ordered Ge0.5Si0.5O2 in F-43m, no. 216 by LAK (remark: doubtful: it includes the strain energy of another functional's geometry) => heat of formation -2.4 eV per atom
tantalum(V) oxide in C2/m, no. 12, biaxially strained by -1.5% in the (001) plane by SevenNet-l3i5 (machine-learned potential) => volume 14 Å³/atom [experimental value: unstrained Ta2O5 (Pmmm): volume 12.73 Å³/atom (diffraction)]
magnesium ferrite in Fd-3m, no. 227 by PBE+U (remark: not the ground state) => maximum local spin moment 4.319 μB [experimental value: ordered moment 2.48 μB (spinel, for Fe, Fe3+ on octahedral B site, 14 mol% Mg on A sites, neutron diffraction)]
cubic LaAlO3 in Pm-3m, +2.25% biaxial strain in the (001) plane by GW (G0W0@PBE) => calculated bandgap energy 4.3 eV [experimental value: unstrained LaAlO3 (rhombohedral perovskite, R-3c): band gap 5.5 eV (single crystal, 300 K, VUV optical absorption)]